Simulation summary

Q: What does GAM give for cubic InIr4Y (space group F-43m, #216) (constrained to the YNi4In lattice)?
A: The calculated energy band gap is 0.00 eV.

Q: What does HSE06 give for orthorhombic VCdCuO4 (space group Cmcm, #63)?
A: The calculated energy band gap is 2.33 eV.

Task: estimate the r2SCAN result for rhombohedral SrB2PtO6 (space group R-3, #148) (at 8 GPa).
Answer: calculated energy band gap 2.81 eV

Task: estimate the AM05 result for YZrTaO6 (space group P42nm).
Answer: calculated energy band gap 3.29 eV

Task: estimate the HSE06 result for orthorhombic La3P2S (space group Immm, #71).
Answer: calculated energy band gap 0.00 eV

Q: What does r2SCAN give for tetragonal InHCl (space group I4/mmm, #139)?
A: The calculated energy band gap is 3.17 eV.

Task: estimate the PBEsol result for orthorhombic SnSe2 (space group Pbcn, #60).
Answer: calculated energy band gap 0.00 eV
In experiments on SnSe2 (P-3m1), the band gap is 1.02 eV.

Q: What does PBEsol give for rhombohedral LuLiSi2O6 (space group R-3, #148)?
A: The calculated energy band gap is 4.65 eV.

Q: What does TASK give for orthorhombic Al3B2As5 (space group Imm2, #44)?
A: The calculated energy band gap is 1.40 eV.

Q: What does PBEsol give for monoclinic SnCaNa2STe3 (space group Cm, #8) (+2% biaxial strain parallel to (100))?
A: The calculated energy band gap is 0.93 eV.

Q: What does PBEsol give for orthorhombic AgSr2 (space group Pnnm, #58) (at 2 GPa)?
A: The calculated energy band gap is 0.00 eV.

Task: estimate the HSEsol result for monoclinic Ga3In2P4Sb (space group Cm, #8).
Answer: calculated energy band gap 1.36 eV

Task: estimate the HSE06 result for trigonal ordered TiSi0.5Ge1.5 (space group P3m1, #156) (constrained to the Sn2SiGe3 lattice).
Answer: calculated energy band gap 0.89 eV

Task: estimate the HSE06 result for orthorhombic WSiC2 (space group Pmc21, #26).
Answer: calculated energy band gap 0.00 eV

Task: estimate the MN12-SX result for monoclinic TlKTeSe4 (space group Cm, #8) (+2.4% biaxial strain parallel to (001)).
Answer: calculated energy band gap 1.57 eV

Q: What does HSE06 give for trigonal LiGeP (space group P3m1, #156)?
A: The calculated energy band gap is 0.98 eV.

Q: What does HSE06 give for Sc2S3 (space group R-3) (at 1 GPa)?
A: The calculated energy band gap is 2.41 eV.
When Sc2S3 (Fddd) at ambient pressure is measured, the band gap is 2.78 eV.

Task: estimate the r2SCAN result for cubic GaCuPt2 (space group Fm-3m, #225).
Answer: calculated energy band gap 0.00 eV

Task: estimate the HSE06 result for Ba2SiSe5 (space group Cm).
Answer: calculated energy band gap 1.96 eV

Task: estimate the HSE06 result for orthorhombic ordered Mg0.5Cd0.5Te (space group Amm2, #38).
Answer: calculated energy band gap 2.19 eV

Q: What does HISS give for tetragonal InZnAgTa (space group P4mm, #99)?
A: The calculated energy band gap is 0.00 eV.

Q: What does PBEsol give for monoclinic ordered CdSe0.25Te0.75 (space group Pm, #6) (-1.5% biaxial (001) strain at constant perpendicular cell length)?
A: The calculated energy band gap is 0.47 eV.

Task: estimate the SCAN result for cubic Ag5Ca (space group F-43m, #216).
Answer: calculated energy band gap 0.00 eV

Task: estimate the HSE06 result for Sr4As2O (space group I4mm).
Answer: calculated energy band gap 1.82 eV

Task: estimate the HSE06 result for monoclinic InCrAg2O4 (space group C2/m, #12) (remark: not the ground state).
Answer: calculated energy band gap 2.19 eV

Task: estimate the GW (G0W0@PBEsol) result for hexagonal Hf2S (space group P63/mmc, #194) (-1.5% biaxial strain parallel to (0001)).
Answer: calculated energy band gap 0.00 eV

Task: estimate the r²SCAN+rVV10 result for tetragonal Co4MoTi5 (space group P4/mmm, #123) (+1.5% biaxial strain parallel to (110)).
Answer: calculated energy band gap 0.00 eV

Task: estimate the MS-PBEl result for cubic GaPtNb (space group F-43m, #216) (uniaxial [001] strain of +2%).
Answer: calculated energy band gap 0.54 eV

Q: What does DSH give for LiNaZnS2 (space group C2/c)?
A: The calculated energy band gap is 5.07 eV.
As measured, LiNaZnS2 (alloy, P-3m1) has a band gap of 3.41 eV (UV-Vis transmission).

Task: estimate the evGW@r²SCAN result for tetragonal ReK2RbO4 (space group I-4, #82) (at 15 GPa).
Answer: calculated energy band gap 5.72 eV

Q: What does AM05 give for β-HfBaP2O8 (+1.5% biaxial strain parallel to (0001))?
A: The calculated energy band gap is 4.26 eV.

Task: estimate the HSE06 result for rhombohedral ordered Si0.5Sn0.5 (space group R-3m, #166) (uniaxial [0001] strain of -0.5%).
Answer: calculated energy band gap 0.00 eV